Calculated properties

MS0 gives LaRuSn (P4/nmm, no. 129) (remark: doubtful: it includes the strain energy of another functional's geometry) a ΔH_f of -0.61 eV atom⁻¹.
PET-MAD-S 1.6 (machine-learned potential) gives PbAl2S4 (I422, no. 97) a ΔH_f of -1.14 eV atom⁻¹.
MS-PBEl gives AgZn2AlTe4 (I-42m) (remark: doubtful: it includes the strain energy of another functional's geometry) a ΔH_f of -0.41 eV atom⁻¹.
r2SCAN predicts that Sc5Pt4Li (P4/mmm, no. 123) has a ΔH_f of -1.05 eV atom⁻¹.
r2SCAN predicts that HfRuIn5 (P4/mmm) has a ΔH_f of -0.16 eV atom⁻¹.
PBEsol gives TiPt2Al (Fm-3m, no. 225) a ΔH_f of -0.93 eV atom⁻¹.
SevenNet-l3i5 (machine-learned potential) predicts that MnFeCo3Ni3 (Cmmm, no. 65) has a ΔH_f of -0.03 eV atom⁻¹.
MS2 gives YFeSi (Pnma, no. 62) (remark: doubtful: it includes the strain energy of another functional's geometry) a ΔH_f of -0.41 eV atom⁻¹.
HSE06+D3(BJ) gives 1T-tantalum ditelluride (P-3m1, no. 164) a ΔH_f of -0.41 eV atom⁻¹.
r²SCAN+SOC gives YGe3 (Cmcm, no. 63) a ΔH_f of -0.48 eV atom⁻¹.
r2SCAN gives Mg5SnSTeSe4 (Cm) (remark: doubtful: it includes the strain energy of another functional's geometry) a ΔH_f of -1.17 eV atom⁻¹.
SCAN+rVV10 predicts that Li2PbGeS3Se (Cmc2_1, no. 36) (Cm-type order, 39% pairs of dissimilar atoms) (remark: doubtful: it includes the strain energy of another functional's geometry) has a ΔH_f of -0.93 eV atom⁻¹.
RPA@r²SCAN predicts that ReTiSe4 (Cmmm, no. 65) has a ΔH_f of -0.46 eV atom⁻¹.
WC predicts that aluminum arsenide (AlAs) (Cmcm, no. 63) has a ΔH_f of -0.24 eV atom⁻¹. When AlAs (F-43m) is measured, the formation enthalpy is -120 kJ/mol (298 K, thermochemical tables).
r²SCAN+rVV10 gives Pb2CdCl6 (P-31m) a ΔH_f of -1.36 eV atom⁻¹.
r2SCAN gives Ta3TiMo2Pt2 (I4mm, no. 107) a ΔH_f of -0.48 eV atom⁻¹.